Benchmark for Ca5Hg3 (I4/mcm)

Formation energy
- calculated, r2SCAN+rVV10: -0.48 eV/atom
- calculated, PBE: -0.449 eV/atom
- calculated, r2SCAN: -0.48 eV/atom
- experiment: -360 kJ/mol, or -0.467 eV/atom (formation enthalpy, 298 K, Knudsen effusion mass spectrometry)

Volume
- calculated, r2SCAN: 30.67 Å³/atom
- calculated, PBE: 31.37 Å³/atom
- calculated, r2SCAN+rVV10: 30.11 Å³/atom
- experiment: 30.81 Å³/atom (diffraction)